Computed values

Calculations on Ga₄BPAs₄ (Imm2, #44) with vdW-DF3-opt2 yield a volume of 21 Å^3/atom. Calculations on CsICl6 (R-3) (-1.5% biaxial strain in the (0001) plane) with HSE yield a volume of 33 Å^3/atom. With r²SCAN, we obtain for 2H-YCuO₂ (-1.2% (101̄0) biaxial strain) a volume of 15 Å^3/atom. With optPBE-vdW, we obtain for TiPtSi (P6̄2m, #189) a volume of 15 Å^3/atom. Calculations on bcc K with DFT-LDA yield a volume of 59 Å^3/atom. Experiment gives K (Im-3m) a volume of 75.62 Å³/atom (diffraction). With r²SCAN, we obtain for Ta2CoIrGe2 (Pmc21) (+1.2% biaxial strain in the (100) plane) a volume of 15 Å^3/atom. Calculations on LaCo₄B (P6/mmm, #191) (FM state) with GGA-PBEsol yield a volume of 12 Å^3/atom. Calculations on HfCo₂NiSi₅ (P3m1, #156) with GGA-PBEsol yield a volume of 14 Å^3/atom.